- NaAcPo2 [R-3m]: HSE theoretical electronic band gap 2.04 eV
- Sr2NiO3Cl, (100) film, roughly 8 Å in thickness, outermost Ni sites occupied by V: GGA-PBEsol average nearest-neighbor distance ⟨dNN⟩ 2.201 angstrom, height difference Δz between the highest and lowest atoms 6.999 angstrom, nearest-neighbour separation between a substitutional atom and the host film 1.711 angstrom
- AlPSiS [P3m1]: rVV10 frequency of the lowest Γ-point optical mode (negative values denote imaginary frequencies) 96.32 cm^-1
- NaYSSe [R3m]: HISS theoretical Eg (direct) 4.242 eV, hole effective mass (harmonic mean over directions) 0.554 m₀
- RuRhPt2Co2Al6 [I4mm]: GGA-PBEsol theoretical electronic band gap 0.00 eV
- ordered Hf0.8Zr0.2Co(110) surface [P4/mmm], d_slab = 4.4 Å: MACE-MPA-0 (machine-learned potential) E_surf 1.51 J m-2
- Be3ZnTe4 [P-43m], Sb_Te center, 1 out of 32: PBEsol+D3(BJ) (remark: doubtful: it includes the strain energy of another functional's geometry) substitution energy 1.69 eV
- MnCo4 [I4/m]: PET-OMat-S (machine-learned potential) (remark: without LO-TO splitting) highest optical phonon frequency at Γ 251 cm^-1
- In2GaAs2Sb(100) surface [I-4m2], d_slab = 10.7 Å: HSEsol E_vac − E_CBM 4.00 eV
- Hf2Zr2S7Se [P3m1], P substituting for S (site 1 of 7), 1 in 28: PBEsol+SOC (remark: doubtful: the moment doesn't fit the electron count, so bands are partly filled on this k-mesh) total magnetization of the cell 0.527 μ_B, largest on-site spin moment 0.061 μ_B, maximum magnitude of the site-projected orbital moment 0.003 μ_B
- ordered Hf0.8Zr0.2Se1.6Te0.4, sheet: LDA E_vac − E_CBM 5.24 eV
- TiFeNiAl [F-43m], Fe_Ti⁰ center, periodic cell with 32 atoms: GGA-PBEsol electronic DOS in a window of about ±0.4 eV centered on the Fermi energy 0.721 states/eV per atom, spin polarization P close to the Fermi level 3.92 %, total magnetization of the cell 7.451 μ_B, largest on-site spin moment 2.558 μ_B
- Zr3Nb2N5(100) surface [C2/m], d_slab = 13.8 Å: HSE theoretical electronic band gap 0.00 eV
- SrAu2Cu [R-3m], (10-10) surface, 7.7 Å film: HSE (remark: doubtful: it includes the strain energy of another functional's geometry) E_surf 0.84 J m-2
- ordered CuGa0.5Al0.5Te2 [Fmm2]: HSE volume per atom 27.6 A^3/atom
- YNi11Si [C2/m], Si_Ni⁰ center (next to 12 Ni, 1 Si and 1 Y), periodic cell with 26 atoms: r²SCAN electronic DOS in a window of about ±0.4 eV centered on the Fermi energy 0.988 states/eV per atom, spin polarization P close to the Fermi level -42.95 %, total magnetization of the cell 6.266 μ_B, largest on-site spin moment 0.636 μ_B
- BiInS3 [Pnma]: GGA-PBEsol Debye temperature from elastic wave velocities 196.2 K
- In5AlP4Sb2 [P1], Ge_In center (site 1 of 5), 1 out of 20: GGA-PBEsol (remark: doubtful) substitution energy 0.45 eV
- UAl2 [Fd-3m]: HSE (remark: doubtful: the cells may be in different spin or electronic states, so their differences needn't come from the stated change) electronic DOS in a window of about ±0.4 eV centered on the Fermi energy 0.460 states/eV per atom, spin polarization P close to the Fermi level 10.07 %, largest on-site spin moment 2.525 μ_B
- Sn2TiO4 [P4_2/mbc], Pd_Sn center, 1 out of 8: revPBE0 (remark: doubtful) theoretical widest band gap in the vicinity of the Fermi level 1.381 eV [observed: undoped Sn2TiO4 (P42/mbc): band gap = 1.5 eV (powder, surface photovoltage spectroscopy)]
- Y8GaAl2 [P-1], neutral Y vacancy (next to 3 Al, 1 Ga and 7 Y), 33-atom cell: r²SCAN mean outward displacement of first-shell atoms from the defect site -0.196 angstrom, largest atomic shift in the host crystal 0.836 angstrom
- ScNbCo4 [F-43m], O_i⁰ center, periodic cell with 24 atoms: r²SCAN electronic DOS in a window of about ±0.4 eV centered on the Fermi energy 1.166 states/eV per atom
- NiCo2Si2 [Pmma]: optB88-vdW electronic DOS in a window of about ±0.4 eV centered on the Fermi energy 0.611 states/eV per atom
- Na3Tl2Br5 [C2/m]: PET-MAD-S 1.6 (machine-learned potential) enthalpy of formation -1.55 eV/atom
- TaMoSi2C4(11-20) surface [P3m1], d_slab = 6.3 Å: r²SCAN average nearest-neighbor distance ⟨dNN⟩ 1.881 angstrom, extent of the slab's atomic coordinates along the surface normal 4.945 angstrom, minimum atomic pair distance r_min 1.763 angstrom
- Pd8CuSi2(001) surface [Immm], d_slab = 5.7 Å: PBEsol+DMFT largest persistent d-electron local moment in the paramagnet 0.024 μ_B, instantaneous d-shell moment (maximum over sites) 0.688 μ_B, m*/m_band 1.016
- CdGeTeO6 [P312], N_O center, 1 out of 18: r²SCAN substitution energy 4.50 eV
- ScZr2Ni2 [P4/mbm], (100) surface, 3.6 Å film: HSE12s (remark: doubtful: it includes the strain energy of another functional's geometry) E_surf 1.84 J m-2
- InSb(001) surface [P4_2/mnm], d_slab = 11.6 Å: LDA (remark: doubtful: it includes the strain energy of another functional's geometry) E_surf 0.45 J m-2
- Ba2SrFe3O9 [P-3m1]: GGA-PBEsol enthalpy of formation -2.05 eV/atom
- MnCo3(11-20) surface [P-6m2], d_slab = 6.1 Å: r²SCAN E_surf 1.83 J m-2
- ordered ScTa0.5Nb0.5Ge, (001) film, roughly 15 Å in thickness, outermost Sc sites occupied by Ti: PBEsol+SOC electron work function 3.71 eV